- Br₂Cl₂Cs₂F₂Ge (Fmmm, No. 69): HSE formation energy -1.86 eV per atom
- bismuth oxyfluoride (R-3m, No. 166), 9 GPa: GGA-PBEsol volume 14.2 Å³ per atom [observed: BiOF (P4/nmm) at ambient pressure: volume 14.57 Å³/atom (diffraction)]
- Ir2AgCuAl2 (P4mm): mBEEF (remark: doubtful: it includes the strain energy of another functional's geometry) formation energy -0.42 eV per atom
- silver cyanide (R3m, No. 160), +1% biaxial (11-20) strain at constant perpendicular cell length: G0W0+BSE binding energy of the lowest direct exciton 1.075 eV, energy of the lowest bright exciton 5.061 eV, refractive index at 589 nm with excitons 1.863 [observed: unstrained AgCN (R3m): refractive index 1.94 (at 589 nm, greatest principal value)]
- Hf₃PtSb₂Zr₃ (P-62m, No. 189), -1% equibiaxial strain in (11-20): r²SCAN volume 21.3 Å³ per atom
- fluorite-type nickel disilicide: GFN1-xTB (tight binding) volume 15.0 Å³ per atom [observed: volume 13.17 Å³/atom (diffraction)]
- CoCu₃ (P4/nmm, No. 129): GGA-PBEsol net magnetic moment 0.37 μB per atom
- Cr2MoNb2N5 (P1): PET-OMat-S (machine-learned potential) bulk modulus 229 GPa
- gadolinium arsenate (I4₁/a, No. 88): r²SCAN net magnetic moment 1.17 μB per atom
- SiBi4Te7 (P-3m1), at 2 GPa: rev-vdW-DF2 volume 31.4 Å³ per atom
- GaSSeTl (P6₃mc, No. 186): MACE-MPA-0+D3(BJ) (machine-learned potential) (remark: without LO-TO splitting) highest zone-center phonon frequency 280 cm⁻¹
- Co₂NiPd₂ (I4mm, No. 107): GGA-PBEsol longitudinal speed of sound in a polycrystal 5.662 km/s, transverse speed of sound in a polycrystal 2.928 km/s, elastic Debye temperature 424.2 K
- CaO₆RuSr₂ (I4/m, No. 87): HSE formation energy -2.16 eV per atom
- V5Pd (C2/m), -2.25% biaxial strain in the (001) plane: PET-OMAD-S (machine-learned potential) energy relative to the unstrained cell 9.865 meV/atom, mean in-plane stress, positive in tension -5.454 GPa
- CGa₂Hf₂ (R-3m, No. 166): GGA-PBEsol (remark: without LO-TO splitting) highest zone-center phonon frequency 632 cm⁻¹
- In₇N₂P₅ (I-4m2, No. 119): HSE theoretical band gap 0.47 eV
- Ag₄CuZn₄ (I4/mmm, No. 139): LDA volume 14.0 Å³ per atom
- C₂NTi₃ (Immm, No. 71): PET-OMat-S (machine-learned potential) formation energy -1.22 eV per atom
- Al₄CuGe₂La (R-3m, No. 166): MACE-MPA-0 (machine-learned potential) elastic constant C44 36.19 GPa, Poisson's ratio (Hill average) 0.301, longitudinal speed of sound in a polycrystal 5.246 km/s, transverse speed of sound in a polycrystal 2.797 km/s, elastic Debye temperature 341.7 K
- CN₂Sc₆ (C2/m, No. 12): r²SCAN formation energy -1.19 eV per atom
- tin telluride (Pm-3m, No. 221): v2-sregTM theoretical band gap 0.00 eV [observed: SnTe (phase not stated): band gap 0.3 eV (4.2 K, direct, band order inverted at L)]
- α-quartz germanium dioxide (P3₁21, No. 152), -3% [0001] uniaxial strain, lateral dimensions fixed: AM05 (remark: doubtful) hole mass (harmonic mean over directions) 4.081 m_e
- TiSn2PtS8 (Cm): HSE theoretical smallest direct gap 1.086 eV
- V2Ir3Hg (P4/mmm): PET-OMAD-S (machine-learned potential) elastic constant C44 57.40 GPa, Poisson's ratio (Hill average) 0.361, longitudinal speed of sound in a polycrystal 4.362 km/s, transverse speed of sound in a polycrystal 2.032 km/s, elastic Debye temperature 279.1 K